r2SCANh predicts that SnGeO4 [#113] has a volume of 11 Å³/atom.

r2SCAN+U predicts that niobium molybdenum oxide (Nb3MoO6) [#1] has a volume of 12 Å³/atom.

r2SCAN+rVV10 predicts that lead cadmium selenide (Pb3CdSe4) [#221] has a volume of 27 Å³/atom.

r2SCAN+U+rVV10 gives CrReOF5·4H2O [#4] a volume of 9 Å³/atom.

r2SCAN gives Mg3BN3 [#185] a volume of 12 Å³/atom. Measurements on Mg3BN3 (P63/mmc) find a volume of 12.46 Å³/atom (diffraction).

r2SCAN predicts that NdFe12B6 [R-3m] has a volume of 11 Å³/atom.

r2SCAN+rVV10 gives CuC6N2H16Br4 [#2] a volume of 11 Å³/atom. In experiments on it, the volume is 11.95 Å³/atom (293 K, diffraction).

r2SCAN predicts that GdCoGa2 intermetallic [#63] has a volume of 17 Å³/atom.

r2SCANh predicts that mullite-type PbAlO4B has a volume of 12 Å³/atom. In the lab, it shows a volume of 11.33 Å³/atom (diffraction).

r2SCAN gives radium ruthenium oxide (Ra3RuO6) [#12] a volume of 18 Å³/atom.

r2SCAN gives silver zinc aluminum sulfide (AgZn2AlS4) [#121] a volume of 20 Å³/atom.

r2SCAN predicts that antiperovskite SnFe3C has a volume of 12 Å³/atom.

r2SCANh predicts that K2FeO4 [Pnma] has a volume of 16 Å³/atom.

r2SCAN gives InTi3C2 MAX phase a volume of 13 Å³/atom.

r2SCAN predicts that samarium iron hydride (SmFe2H6) [#160] (no spin) has a volume of 7 Å³/atom.

r2SCAN+rVV10 gives In5As3S3 [#8] a volume of 27 Å³/atom.

r2SCAN predicts that YPtCu intermetallic [#62] has a volume of 19 Å³/atom.

r2SCAN+rVV10 gives SnK2As2Se6 [#147] a volume of 29 Å³/atom.

r2SCAN predicts that palladium lead hydride (Pd8PbH4) [#139] has a volume of 12 Å³/atom.

r2SCAN predicts that Ni5GaP [P4/mmm] has a volume of 11 Å³/atom.

r2SCAN+rVV10 predicts that Ag2I3Br [#11] has a volume of 33 Å³/atom.

r2SCAN+rVV10 predicts that barium zinc selenide (Ba2ZnSe3) [#62] has a volume of 29 Å³/atom.

r2SCAN gives LaAgZnAs2 [P3m1] a volume of 23 Å³/atom.

r2SCAN gives HgAl2O7B2 [#155] a volume of 13 Å³/atom.

r2SCAN gives pyrochlore In2Mn2O7 a volume of 10 Å³/atom.

r2SCAN predicts that zinc molybdenum nitride (ZnMoN2) [#186] has a volume of 10 Å³/atom.

r2SCANh predicts that Sr3ZnAs2O9 [P-3m1] has a volume of 11 Å³/atom.

r2SCAN predicts that LaCdTl [P63/mmc] has a volume of 28 Å³/atom.

r2SCAN+U+rVV10 gives Fe3H9S2O15 [#1] a volume of 9 Å³/atom.

r2SCAN+U predicts that strontium vanadium oxide (SrV3O7) [#59] has a volume of 14 Å³/atom. Experimentally, SrV3O7 (Pmmn) has a volume of 13.38 Å³/atom (150 K, diffraction).

r2SCAN gives sodium hydride (NaH) [#225] a volume of 14 Å³/atom. In experiments on NaH (Fm-3m), the volume is 14.53 Å³/atom (diffraction).

r2SCAN+U predicts that lead titanium oxide (Pb2Ti3O8) [#12] has a volume of 14 Å³/atom.